Simulation summary

Al2TeO6 in P42/mnm was studied in r²SCAN+rVV10, where its V/N equals 9.6 Å3/atom. Within GGA-PBE, BaTc4Si2 in Cmmm is found to have a formation energy from the elements of -0.24 eV/atom. Li4OsH6 in R-3c was studied in HSE, where its computed minimum vertical gap between the valence and conduction bands equals 4.01 eV. a DyMgNi4(111) slab in F-43m was studied in PET-MAD, where its energy of the N2 dissociation transition state, optimised and evaluated with a machine-learned interatomic potential equals 0.22 eV, its E_ads(N2, molecular) (MLIP energies and geometries) equals -1.33 eV and its dissociative adsorption energy of N2 with fragments on neighboring sites, relaxed and evaluated with a machine-learned potential equals 0.07 eV. Within r²SCAN+rVV10, a NiRhP(100) slab in P4/nmm (NSP calculation) is found to have an E_surf of 2.22 J m⁻². A hydrogen interstitial defect in CsNaTe in P4/nmm was studied in r²SCAN+rVV10, against HSE06's band edges, where its ionisation energy of the defect's deepest level with respect to the closer band edge equals 1.42 eV, its donor level below the CBM equals 1.42 eV and its acceptor level of interstitial hydrogen above the valence-band maximum equals 1.47 eV. CuGaI4 in I-4 was studied in r²SCAN+rVV10, where its V/N equals 35.2 Å3/atom. In the lab, it shows a volume of 35.91 Å³/atom (diffraction). SrS2 in I4/mcm was studied in r²SCAN, where its V/N equals 24.0 Å3/atom. MgBeTe2 in I-42d was studied in HSE, where its computed minimum vertical gap between the valence and conduction bands equals 2.87 eV. AcTe in Pm-3m was studied in r²SCAN+rVV10, where its formation energy from the elements equals -1.67 eV/atom. Within r²SCAN, averaged at 300 K, vacancy-ordered double perovskite cesium tellurium bromide in Fm-3m is found to have an avg. mh* of 1.81 m_e. Ba2Cu7Sb in P312 was studied in r²SCAN, where its V/N equals 21.1 Å3/atom. Within r²SCAN, HfNF in P21/c is found to have a magnetic moment of 0.00 μB/atom. LaPd3Ga2 in P6/mmm was studied in r²SCAN, where its magnetic moment equals 0.00 μB/atom. Within VASP (PBEsol), AlAs doped to 10^17.2 cm⁻³ with silicon and grown at 900 °C with the anion chemical potential a fraction 0.1 of the way from the anion-poor to the anion-rich limit (remark: in holes, at the solubility limit) is found to have a log10 doping limit (cm⁻³) of 17.65. ZnSe doped to 10^17 cm⁻³ with lithium and grown at 700 °C with the anion chemical potential a fraction 1 of the way from the anion-poor to the anion-rich limit was studied in our DFT code (r²SCAN), where its decimal logarithm of the hole number density per cubic centimetre equals 17.16, its log₁₀ of the solubility C_sol in cm⁻³ equals 19.89 and its supersaturation Δμ equals -0.984 eV. Within r²SCAN+rVV10, LiReAl in P4/nmm is found to have a magnetic moment of 0.00 μB/atom. copper(I) sulfate in Fddd was studied in HSE, where its computed minimum vertical gap between the valence and conduction bands equals 3.07 eV. Within r²SCAN, PbLaSnF7 in Cm is found to have a formation energy from the elements of -3.24 eV/atom. Na2ZrAs2 in P-3m1 was studied in r²SCAN, where its calculated density equals 4.16 g/cm^3, its energy above the convex hull of competing phases equals 95 meV/atom and its cohesive energy Ec equals 3.50 eV/atom. C-doped GaAs–40% AlAs (doping level 10^16.1 cm⁻³) annealed at 400 °C after growth at 500 °C in 10^−1 bar of hydrogen at anion share 0.2 was studied in our DFT code (r²SCAN), where its decimal logarithm of the hole number density per cubic centimetre equals 16.10, its acceptor ionization energy EA equals 0.0357 eV and its supersaturation Δμ equals 0.576 eV. Within HSE, indium germanate in Fd-3m is found to have a computed minimum vertical gap between the valence and conduction bands of 3.18 eV. In the lab, In2Ge2O7 (C2/m) shows a band gap of 4.43 eV. BaScSb in I4/mmm was studied in GGA-PBE, where its site magnetic moment (max.) equals 0.38 Bohr magnetons, its μ0M equals 0.09 T, its modulus of the electron spin polarization P(EF) equals 51 % and its energy by which FM order is favored over the best competing order equals 7 meV per magnetic atom. Within VASP (PBE, half hole), a surface of H3CO–Si(O)(O)–Si(O)–CH3 dimers strained by +0.5% is found to have an O(1s) core-electron binding energy shift of 0.34 eV, a 2p core-level shift (CLS) of the left silicon atom of 2.49 eV and a Si 2p CLS (right atom) of 0.81 eV.